Calculated properties

Task: estimate the DFT-PBEsol result for ordered KTa0.5Nb0.5O3 in P4/mmm.
Answer: bulk modulus B_0 197 GPa

Q: What does revPBE+D3 give for rutile GeO2 (biaxial ε_∥ = -1%, (001) plane)?
A: The computed minimum direct energy gap is 0.883 eV.
In experiments on unstrained GeO2 (rutile, P42/mnm), the band gap is 4.68 eV.

Task: estimate the DFT-PBEsol result for cubic AlF3 (biaxial ε_∥ = +0.75%, (111) plane).
Answer: lowest optical phonon frequency at Γ (imaginary shown as negative) 212.7 1/cm, one-third of the trace of the high-frequency dielectric tensor 1.919, directionally averaged long-wavelength refractive index 1.385 and birefringence (n_e − n_o) -0.003
Experiment gives unstrained AlF3 (R-3c) a refractive index of 1.38 (at 589 nm).

Task: estimate the PW91 result for Nb2CN in P4/nmm (remark: doubtful).
Answer: electronic DOS in a window of about ±0.4 eV centered on the Fermi energy 0.468 states/eV per atom

Task: estimate the DFT-PBEsol result for a free-standing 2D crystal of ordered W0.5Mo0.5S2.
Answer: conduction band minimum below the vacuum level 4.21 eV

Task: estimate the PET-OMAD-S (machine-learned potential) result for In4Ga3Sb7 in R3m (ordered, space group R3m, 14% unlike pairs).
Answer: V/N 32.0 Å³ per atom

Task: estimate the DFT (LDA) result for Cd4TeO7 in F-43m (remark: doubtful).
Answer: V/N 15.5 Å³ per atom

Q: What does DFT-PBEsol give for CoRhNiAl3 in P4mm (cell parameters taken from IrRhNiAl3) (remark: doubtful)?
A: The bare c-axis plasma frequency ω_p,c is 4.315 eV.

Task: estimate the PBEsol+D3(BJ) result for ordered CdCl1.5Br0.5 in P-6m2.
Answer: V/N 29.8 Å³ per atom

Task: estimate the DFT-PBEsol result for perovskite GdScO3 ([010] axis strained by +1.6%, remaining dimensions unchanged).
Answer: reciprocal of the direction-averaged inverse hole effective mass 1.039 m_0, largest atomic spin magnetic moment 6.783 Bohr magnetons, strain energy E_s 1.949 meV atom⁻¹ and tension-positive uniaxial stress 3.573 GPa

Q: What does DFT-PBEsol give for MnFe2CoPt2 in P2/m?
A: The electronic DOS in a window of about ±0.2 eV centered on the Fermi energy is 0.929 states/eV per atom, the spin polarization P close to the Fermi level is -48.14 % and the largest atomic spin magnetic moment is 3.360 Bohr magnetons.

Q: What does DFT-PBEsol give for In3BP4 in P-43m (at 2 GPa)?
A: The computed bandgap energy is 0.46 eV.

Task: estimate the DFT-PBE result for Y2InN3 in I4/mmm.
Answer: computed minimum direct energy gap 0.847 eV

Q: What does DFT-PBE give for ordered In0.75Al0.125Ga0.125S in Amm2 (biaxial ε_∥ = -2.4%, (010) plane)?
A: The strain energy E_s is 5.234 meV atom⁻¹ and the mean in-plane stress (negative in compression) is -1.272 GPa.

Q: What does DFT-r2SCAN give for HfO2 in P42/nmc (at 8 GPa)?
A: The total (electronic + ionic) dielectric constant is 45.8.
As measured, HfO2 (phase not stated) has a static permittivity of 25 (gate dielectric).

Task: estimate the DFT-r2SCAN result for ordered ZnS0.5Se0.5 in P4/nmm.
Answer: enthalpy of formation -0.59 eV atom⁻¹

Task: estimate the rev-vdW-DF2 result for β-ZrNCl (biaxial ε_∥ = -4.5%, (0001) plane).
Answer: computed bandgap energy 1.80 eV
Experimentally, unstrained ZrNCl (R-3m) has a band gap of 2.5 eV.

Task: estimate the PET-OMAD-S (machine-learned potential) result for ordered InAs0.5P0.5 in P-4m2 (remark: without LO-TO splitting).
Answer: highest phonon wavenumber at q = 0 (without LO–TO splitting) 297 1/cm

Task: estimate the DFT-r2SCAN result for LaAu in Cmcm (biaxial ε_∥ = +1%, (001) plane).
Answer: unit-cell parameter a 4.027 Å, b-axis lattice constant 11.66 Å, unit cell dimension c 4.762 Å, volumetric mass density 9.980 g/cc, average distance from each atom to its closest neighbor 3.148 Å and d_min(La–first shell) 3.168 Å
Experimentally, LaAu (Cmcm) has a = 3.95, b = 11.2, c = 4.78 Å (on the paper's own axes).

Task: estimate the DFT-PBE result for ordered Ta0.5Nb0.5C in P-3m1 (cell parameters taken from TaMoC2) (remark: without LO-TO splitting).
Answer: highest phonon wavenumber at q = 0 (without LO–TO splitting) 629 1/cm

Q: What does DFT-PBEsol give for ZrWC in P3m1?
A: The c13 is 136.5 GPa, the c33 is 423.4 GPa, the c44 is 56.14 GPa, the polycrystalline Poisson's ratio ν (Hill average) is 0.366, the speed of sound (longitudinal, polycrystalline) is 5.342 km/s and the shear sound speed (polycrystalline) is 2.454 km/s.

Q: What does DFT-PBE give for Cd2HgS2Se in Imm2?
A: The V/N is 27.6 Å³ per atom.

Q: What does DFT-PBE give for ordered Cd0.5Zn0.5S in P3m1?
A: The enthalpy of formation is -0.71 eV atom⁻¹.

Task: estimate the DFT-PBE result for Sr2TiSnO6 in P4/mmm.
Answer: CBM effective mass 0.40 m_0